Calculated properties

According to DFT (r2SCAN), SrGa2O4 (space group P6322) has a net magnetic moment μ of 0.00 Bohr magnetons per atom. In the lab, YOF (R-3m) shows a volume of 13.10 Å³/atom (diffraction). According to r²SCAN+rVV10, rhombohedral YOF (space group R-3m) has a volume per atom of 13.0 A^3/atom. At the DFT (r2SCAN) level, Pb5Sn4Te10 (space group R-3m) shows an E_compound − E_competing phases of 33 meV per atom and a total DOS at the Fermi energy of 0.53 per eV per atom. According to DFT (PBEsol), threefold-coordinated F next to Y in 2 nm HfO2 on 1.25 nm SiO2 with a +0.2 V dipole has an equivalent oxide thickness teq of 1.70 nm. At the r²SCAN+rVV10 level, ordered Cd0.5Zn0.5S (space group I-42d, tetragonal) shows a volume per atom of 22.0 A^3/atom. At the VASP (PBE) level, Bi solute in Rh under −0.5 GPa at T = 800 °C (remark: positive pressure is hydrostatic tension) shows an activation barrier for impurity exchange with a neighbouring vacancy of 0.560 eV, a solute relaxation volume of 9.51 Å³, an attempt frequency (ν*) of 2.08 THz and a log base 10 of the solute diffusivity in square centimeters per second of -14.37. Measurements on ZnS (4-layer polytype, P63mc) find a volume of 19.81 Å³/atom (diffraction). At the r²SCAN+rVV10 level, ZnS (zinc sulfide) (space group P4/nmm, tetragonal) shows a volume per atom of 19.2 A^3/atom. At the VASP (PBE, rigid bands) level, F|Si3|H at −1% strain with 15×10¹² electrons per cm² shows a Stark-effect gap shift ΔEg of 31 meV and a t_CET of 1.83 nm. According to DFT (r2SCAN), michenerite (BiPdTe) has a net magnetic moment μ of 0.00 Bohr magnetons per atom. According to DFT (r2SCAN), CaLa2Se4 (calcium lanthanum selenide) (space group I-42d, tetragonal) has a ρ of 5.66 g cm⁻³, an E_compound − E_competing phases of 15 meV per atom and a cohesive energy of 5.19 eV per atom. According to DFT (r2SCAN), Ca5Pd2Ge (calcium palladium germanide) (space group Fmmm, orthorhombic) has a volume per atom of 26.8 A^3/atom. According to DFT (r2SCAN), a (10-10) slab of Ca2IrB (calcium iridium boride) (space group P-3m1, trigonal) has a vacuum work function of 2.13 eV. According to r²SCAN+rVV10, Pb2CdI6 (lead cadmium iodide) (space group P-31m, trigonal) has a ρ of 5.85 g cm⁻³, an E_compound − E_competing phases of 11 meV per atom and a cohesive energy of 2.52 eV per atom. At the DFT code (PBEsol) level, Si: silicon with 1 B added and 2 Si removed, structure 50a811 shows an energy relative to the initial configuration of -2.80 eV. According to DFT (r2SCAN), BiMgVO5 (bismuth magnesium vanadium oxide) (space group P2_1/c, monoclinic) has an EST (electron) of 0.78 eV, a self-trapped electron level depth of 1.81 eV and a V-centered electron polaron level depth of 1.81 eV. At the DFT (PBE) level, the (111) surface of LaAu (space group Pm-3m) shows a surface energy of 0.80 J/m^2.